Computed values

[r2SCAN+rVV10] ScAlCl6 (C2): nearest-neighbour bond length d(Al–Cl) = 2.33 angstrom, nearest-neighbour bond length d(Sc–Cl) = 2.48 angstrom
[r2SCAN+U] MgCo4O8 (C2/m): bulk elastic modulus = 115 GPa
[r2SCAN+rVV10] ZrTe3 (P21/m): C46 = 0.0 GPa
[r2SCAN+rVV10 shifted to the HSE06 gap] CsSbCl4F2 (P4_2/m): E_onset (direct absorption, α = 1/μm) = 4.29 eV, theoretical absorption onset energy minus bandgap = 0.60 eV, E_onset (direct absorption, α = 10/μm) = 4.91 eV, α_dir(589 nm) = 0.00 per μm, η_max of an ideal 0.5 μm thick solar cell (direct transitions only) = 0.0 %
[r2SCAN] PrOs2 (P63/mmc), 189Os Mössbauer spectrum: average Mössbauer isomer shift with respect to the iridium-189 source = -1.32 mm/s
[r2SCAN+rVV10] C10H8IN3NiO (C2/m): per-atom electron population of the occupied N(2p) states = 3.3, occupied N 2p band center relative to the valence band maximum = -5.88 eV, per-atom electron population of the occupied H(1s) states = 0.7, occupied H 1s band center relative to the valence band maximum = -6.55 eV, per-atom electron population of the occupied I(5p) states = 5.5, occupied I 5p band center relative to the valence band maximum = -1.23 eV
[r2SCAN+rVV10] potassium hexachlorotantalate(IV) (Fm-3m): cohesive energy per atom with spin-orbit coupling (SOC) = 3.89 eV/atom
[r2SCAN+U] Sr3CoScO6 (R-3c): in-plane (ab) hole effective mass = 4.0 m₀, m_h* (∥ c) = 3.3 m₀
[r2SCAN] CrSbS2 (R-3m): Im ε_inter at ħω = 0.5 eV = 0.81, Im ε_inter at ħω = 0.75 eV = 0.90, Im ε_inter at ħω = 1 eV = 2.7, Im ε_inter at ħω = 1.25 eV = 7.3, Im ε_inter at ħω = 1.5 eV = 8.3, Im ε_inter at ħω = 2 eV = 10
[r2SCAN+rVV10] C16H16CuN2S4 (P2_1/c): Bader partial charge averaged over N sites = -1.31 e, Bader partial charge averaged over H sites = 0.07 e, Bader partial charge averaged over Cu sites = 0.70 e, Bader partial charge averaged over C sites = 0.08 e, Bader partial charge averaged over S sites = -0.12 e
[r2SCAN] La8IrCu2 (C2/m): ω_p = 2.47 eV, root-mean-square Fermi velocity = 2.96 ×10⁵ m/s, product of resistivity and mean free path = 25.4 ×10⁻¹⁶ Ω m², smallest intraband plasma frequency = 2.16 eV, maximum plasma energy ħω_p = 2.77 eV, ρ_0λ along the best axis = 20.8 ×10⁻¹⁶ Ω m²
[r2SCAN] Ba2Ni4Ga3Sn (P-4m2): average Bader volume of Ba = 24.5 Å3, average Bader volume of Ni = 17.6 Å3, average Bader volume of Ga = 18.8 Å3, average Bader volume of Sn = 22.9 Å3
[r2SCAN+rVV10 shifted to the HSE06 gap] CsAg3ZrSe4 (P-43m): α_dir(589 nm) = 0.00 per μm, η_max of an ideal 0.5 μm thick solar cell (direct transitions only) = 3.8 %
[r2SCAN] Ti5Cr (Cmmm): per-atom electron population of the occupied Ti(3d) states = 2.9, occupied Ti 3d band centre relative to E_F = -1.11 eV, per-atom electron population of the occupied Cr(3d) states = 5.0, occupied Cr 3d band centre relative to E_F = -2.21 eV
[r2SCAN+rVV10] C30H38N4O6S2 (P-1): hull distance = 154 meV atom⁻¹, cohesive energy E_c = 4.76 eV/atom, ρ_calc = 1.42 g cm⁻³
[r2SCAN+rVV10] K2Hg3Ge2S8 (C2): principal component of the electric field gradient at the potassium site = -0.48 ×10²¹ V/m², η of the EFG at K = 0.79, magnitude of C_Q(K) = 0.703 MHz, highest K NQR frequency = 0.386 MHz, principal component of the electric field gradient at the germanium site = -3.62 ×10²¹ V/m², η of the EFG at Ge = 0.87
[r2SCAN] Mn2FeAuN (P4/mmm): magnetic polarization J = 1.83 T, DOS spin polarization at E_F = -27 %
[r2SCAN+rVV10] C14H10CdN6S2 (P-1): mean atomic volume = 11.4 Å³/atom [observed: volume = 12.09 Å³/atom (294 K, diffraction)]
[r2SCAN + SOC] NaCr2RhO8 (C2/m): spin splitting of the valence band = 0.00 meV, α (VB spin splitting) = 0.00 eV Å, conduction-band spin splitting Δ_c = 0.00 meV, conduction band spin splitting parameter α_c = 0.00 eV Å
[r2SCAN] LaCuZn2 (F-43m): average Bader volume of La = 21.2 Å3, average Bader volume of Cu = 18.5 Å3, average Bader volume of Zn = 18.7 Å3
[r2SCAN+rVV10] Ba2IrS (P2_1/m): L* (CIELAB colour) = 64, color coordinate a* = 1, yellowness (b*) = 1, C*_ab = 1
[r2SCAN] RhPtZnAl (F-43m): average Bader volume of Rh = 18.1 Å3, average Bader volume of Pt = 21.5 Å3, average Bader volume of Zn = 9.9 Å3, average Bader volume of Al = 5.1 Å3
[r2SCAN shifted to the HSE06 gap] In2ZrF6 (P-3m1): theoretical absorption onset energy minus bandgap = 1.09 eV, E_onset (direct absorption, α = 10/μm) = 2.91 eV, α_dir(589 nm) = 0.00 per μm, η_max of an ideal 0.5 μm thick solar cell (direct transitions only) = 4.1 %
[r2SCAN] Ag3Zn2Al (P4/mmm): Ag-4d N(E_F) per eV per Ag atom = 0.034, Zn-3d N(E_F) per eV per Zn atom = 0.004, Al-3p N(E_F) per eV per Al atom = 0.26
[r2SCAN] CaIrF6 (R-3): pressure coefficient of the band gap dE_g/dP = -4.4 meV/GPa, theoretical band gap volume deformation potential = 0.05 eV, theoretical direct band gap deformation potential ∂E_g,dir/∂ln V = 0.25 eV, d(log moment)/d(log volume) = 0.01, bulk modulus = 12.3 GPa
[r2SCAN] Ca4Rh4Si3 (C2/c): nearest-neighbour bond length d(Rh–Si) = 2.36 angstrom, nearest-neighbour bond length d(Ca–Rh) = 2.90 angstrom
[r2SCAN] LaAuSi3 (P2/m): bare intraband plasma frequency ħω_p = 2.74 eV, minimum Drude plasma frequency over polarization directions = 1.80 eV, energy of the lowest plasmon mode = 14.73 eV, α_s (opaque sample) = 45 %, luminous transmittance of a 10 nm thick film = 21 %, hyperbolic spectral bandwidth Δ(ħω) = 0.00 eV
[r2SCAN] LaRh3Pd2 (P6/mmm): ρ_calc = 10.3 g cm⁻³
[r2SCAN+rVV10 shifted to the HSE06 gap] Cs2NbCl4F2 (C2/m): theoretical absorption onset energy minus bandgap = 0.63 eV, E_onset (direct absorption, α = 10/μm) = 3.24 eV, α_dir(589 nm) = 0.00 per μm, η_max of an ideal 0.5 μm thick solar cell (direct transitions only) = 1.2 %
[r2SCAN] Ag2HgHF6 (Pc): principal component of the electric field gradient at the hydrogen site = 1.72 ×10²¹ V/m², η of the EFG at H = 0.04, magnitude of C_Q(H) = 0.119 MHz, highest H NQR frequency = 0.090 MHz
[r2SCAN] Ti4ZnC2Bi (P-6m2): reflectance dip wavelength = 410 nm, reflectance at the dip minimum = 41 %
[r2SCAN] Mg7Ir2Au2 (P-1): ρλ product along the least favorable axis = 21.5 ×10⁻¹⁶ Ω m²